Computed values

According to DD-r²SCANH, orthorhombic H5NCl2 [Imm2, orthorhombic] (under 4 GPa pressure) has a calculated bandgap of 9.36 eV. Experimentally, unstrained Si3N4 (P63/m) has a volume of 10.42 Å³/atom (diffraction). According to PBEsol, gamma-Si3N4 (uniaxial strain ε = +1.6% along [001]) has an average volume per atom of 8.4 Å3/atom. According to GFN1-xTB (tight binding), cubic Ni3RuSi8 [Pm-3m, cubic] ((001) in-plane biaxial strain of +2.4%) has an E(ε) − E(0) of 1.990 meV/atom and an average in-plane stress (σxx + σyy)/2 (tensile > 0) of 1.040 GPa. At the PBEsol level, cubic TaAlBa2O6 [Fm-3m, cubic] shows a Debye temperature derived from elastic moduli of 525.5 K. According to SOGGA, Cd2GeSiP4 [I-4] has an orientationally averaged effective hole mass (harmonic average) of 0.241 mₑ. According to r2SCAN, tetragonal Ac2SrS2H4 [I4/mmm, tetragonal] has a lowest optical phonon frequency at Γ (imaginary shown as negative) of 58.50 1/cm. According to TM, MgHgSe2 [I-42d] (+1% uniaxial strain along [001]) has an E(ε) − E(0) of 0.180 meV/atom and an axial stress under uniaxial loading (tensile positive) of 0.218 GPa. At the SevenNet-l3i5 (machine-learned potential) level, half-Heusler LiZnAs [F-43m] (-2% uniaxial strain along [110]) shows an E(ε) − E(0) of 1.781 meV/atom and an axial stress under uniaxial loading (tensile positive) of -1.586 GPa.